We ran hybrid DFT (HSE06) on Sr8Zn15PdO24 (Pm) and found that its formation energy is -1.85 eV per atom.
We ran DFT (r2SCAN) on Ir2Re (Pnma) and found that its spin polarisation of the current, negative for the minority spin is 0.00 %, its lowest plasma frequency of any direction is 3.97 eV, its highest plasma frequency of any direction is 5.41 eV, its resistivity times mean free path is 8.5 10⁻¹⁶ Ω m², its resistivity times mean free path, along the best axis is 6.3 10⁻¹⁶ Ω m² and its resistivity times mean free path, along the worst axis is 13.6 10⁻¹⁶ Ω m².
We ran DFT (r2SCAN) on Ga3RbO5 (Pna2_1) and found that its theoretical band gap is 2.83 eV.
When Ga2GeO5 (Pnma) is calculated with DFT (r2SCAN), the bulk modulus is 146 GPa.
We ran DFT (r2SCAN) on Mn7CrSi2B3 (Pmmn) and found that its bulk modulus is 163 GPa.
When vysotskite (palladium(II) sulfide) (P4_2/m) is calculated with hybrid DFT (HSE06), the theoretical least direct gap is 1.10 eV, the theoretical band gap with spin-orbit coupling is 0.89 eV, the density is 6.68 g/cm³ and the energy above competing phases is 18 meV/atom. Experiment gives it a band gap of 1.6 eV (approximate, n-type), a band gap of 1.6 eV and a density of 6.6 g/cm³ (298 K).
We ran DFT (r2SCAN) on ordered Ge0.5Si0.5O2 (I-4) and found that its shear modulus is 25 GPa and its Young's modulus is 58 GPa.
When the (11-2) surface of AgCu2VO4 (C2/c) is calculated with DFT (r2SCAN) (remark: perhaps lowered by a distortion), the surface energy is 0.41 J/m².
We ran hybrid DFT (HSE06) on AgGeNH3I3 (Cc) and found that its theoretical band gap is 2.15 eV.
We ran DFT (r2SCAN) on Tc2Mo2NbTaTi (R3m) and found that its shear modulus is 116 GPa and its Young's modulus is 299 GPa.
We ran hybrid DFT (HSE06) on Pr8RhV4O32As3 (I-42m) (remark: 4f levels left out) and found that its theoretical band gap is 2.34 eV.
We ran DFT (r2SCAN) on the (110) face of Heusler MnRh2Ge (Fm-3m) and found that its surface energy is 1.54 J/m².
We ran DFT (r2SCAN) on BiLaNaSb3O11 (P23) and found that its theoretical band gap is 2.07 eV.
We ran hybrid DFT (HSE06) on Sn23Sr7Sb2O32 (P1) and found that its theoretical band gap is 1.18 eV.
We ran r²SCAN+U on the (0001) face of molybdenum sesquioxide (Mo2O3) (R-3c) (on: cation) and found that its adsorption energy of CO on a metal or metalloid ion is -0.63 eV, its adsorption energy of H2O on a metal or metalloid ion is -0.89 eV and its adsorption energy of CO on a metal or metalloid ion less that of H2O is 0.26 eV.
We ran hybrid DFT (HSE06) on Ca21HgSn6Te28 (R-3) and found that its theoretical band gap is 1.04 eV.
We ran hybrid DFT (HSE06) on Sc2TiO5 (Cmc21) and found that its formation energy is -3.55 eV per atom.
We ran DFT (r2SCAN) on K2NaSbO4 (P2/c) and found that its volume is 14.8 Å³ per atom.
When NiBaO2 (Cmcm) is calculated with the study of doping limits (r²SCAN, against HSE06's band edges), the p-type doping limit above the valence-band top is -1.08 eV and the n-type doping limit below the conduction-band bottom is 0.71 eV.
When Hf8PtAs4Te8 (R-3m) is calculated with DFT (r2SCAN), the volume is 24.6 Å³ per atom.
When zinc(II) oxide (ZnO) (Immm) is calculated with DFT (r2SCAN), the volume is 11.2 Å³ per atom. When ZnO (P63mc) is measured, the volume is 11.80 Å³/atom (diffraction).
We ran hybrid DFT (HSE06) on Mo2ZnLi2O8 (R3) and found that its theoretical band gap is 5.62 eV.
When Nb2Y3CTe3 (P4/mmm) is calculated with r²SCAN+rVV10, the magnetic moment is 0.00 μB per atom.
When Hf31NiO64 (Cm) is calculated with hybrid DFT (HSE06), the theoretical band gap is 2.65 eV.
When Sr2CaWO6 (P21/c) is calculated with hybrid DFT (HSE06) (remark: without LO-TO splitting), the highest zone-center phonon is 832 cm⁻¹. In experiments on it, the highest zone-centre phonon is 818 cm⁻¹ (powder, Raman).
When YLu3O6 (R-3) is calculated with PBE0, the volume is 14.3 Å³ per atom.
We ran DFT (r2SCAN) on the (0001) surface of La2CuGa3 (P6/mmm) and found that its surface energy is 1.23 J/m².
When Cs3HI2 (Amm2) is calculated with r²SCAN+rVV10, the electrons' distance to the next band at their edge is 0.55 eV, the holes' least distance to the next band, among the states near their edge is 0.84 eV, the hole mass in the lightest direction is 4.02 mₑ, the distance from the holes' edge to the other spin's is 0.00 eV and the holes' distance to the next band at their edge is 1.60 eV.
We ran r²SCAN+rVV10 on lead monoxide (PbO) (Aem2) and found that its density is 9.77 g/cm³, its energy above competing phases is 24 meV/atom and its cohesive energy is 4.22 eV/atom. In the lab, PbO (litharge, P4/nmm) shows a density of 9.14 g/cm³ (printed as specific gravity). In the lab, PbO (phase not stated) shows a cohesive energy of 662 kJ/mol, or 3.43 eV per atom (heats of formation).
We ran r²SCAN+rVV10 on IrLa2Te (R-3m) and found that its density is 8.30 g/cm³, its energy above competing phases is 21 meV/atom, its cohesive energy is 5.93 eV/atom and its states at Fermi level is 0.62 per eV per atom.
We ran DFT (r2SCAN) on Sr2CaZnGaAsO4 (P21/m) and found that its volume is 15.8 Å³ per atom.
We ran DFT (r2SCAN) on the (110) face of SnZnSiO5 (P2_1/m) and found that its surface energy is 1.12 J/m².